formula  symmetry  system  method  remark  enthalpy of formation [eV per atom]  observed
TaPtS2Se2  P2/m  -  rev-vdW-DF2  -  -0.58  -
Hf-Ir-Ni compound HfIrNi  Cmcm  -  OFR2  -  -0.71  -
Cu-Rh-Al compound Cu2RhAl3  P4/mmm  -  SevenNet-l3i5 (machine-learned potential)  -  -0.54  -
lead tin oxide (PbSn4O9)  C2  -  optB88-vdW  doubtful: it includes the strain energy of another functional's geometry  -1.63  -
barium calcium sulfide (BaCa3S4)  P4/mmm  -  DFT-PBEsol  -  -2.12  -
CdGeBi2  I-42d  -  DFT-HSE06  doubtful: it includes the strain energy of another functional's geometry  0.13  -
Ti-Fe-Co compound Ti2FeCo  P4/mmm  -  rMS-RPBEl  doubtful: it includes the strain energy of another functional's geometry  -0.44  -
Ni-Ag-Sn-Bi compound Ni3AgSn2Bi  Cm  -  MACE-MPA-0 (machine-learned potential)  -  -0.04  -
manganese palladium indium arsenide (Mn2Pd4InAs)  R-3m  -  DFT-HSE06  doubtful: it includes the strain energy of another functional's geometry  -0.65  -
C22H15Br2O6P  P1  -  rVV10  -  -0.34  -
iron germanide (Fe3Ge)  Fm-3m  FM spin arrangement  DFT-PBEsol  -  -0.15  -
BaSi2  P6/mmm  -  DFT-r2SCAN  -  -0.39  BaSi2 (Pnma): formation enthalpy -140 kJ/mol (powder, Knudsen effusion vapour pressures)